Simulation summary

| Crystal | Symmetry | Case | Functional | Remark | ε(0) | observed |
|---|---|---|---|---|---|---|
| NaTlCdS2 | C2/m, #12 | - | r2SCAN meta-GGA | - | 14.9 | - |
| AlSiCN | P3m1, #156 | (0001) plane strained biaxially by +2.4%, remaining dimensions unchanged | r2SCAN meta-GGA | - | 9.8 | - |
| KNaMg2Si4O10F2 | C2/m | -1.5% uniaxial strain along [100] | DFT (PBEsol) | - | 7.1 | - |
| cesium hydrogen sulfide (CsHS) | P21/m, #11 | (010) in-plane biaxial strain of +0.5% | DFT (PBEsol) | - | 12.2 | - |
| thallium(I) hexafluorophosphate (TlPF6) | R-3m, #166 | - | r2SCAN meta-GGA | - | 8.4 | - |
| HfTiRuPtSb2 | Cc | +2.4% uniaxial strain along [010], other dimensions held | DFT (PBEsol) | doubtful | 27.6 | - |
| α-Ga2O3 | R-3c | -1.2% biaxial strain in the (10-10) plane | DFT (PBEsol) | - | 14.5 | Ga2O3 (alpha, corundum, R-3c): static permittivity = 18.01 (film, along c, 300 K, infrared ellipsometry with LST relation) |
| Sc2AlF9 | P-3m1 | -2.4% biaxial strain in the (0001) plane | r2SCAN meta-GGA | - | 6.4 | - |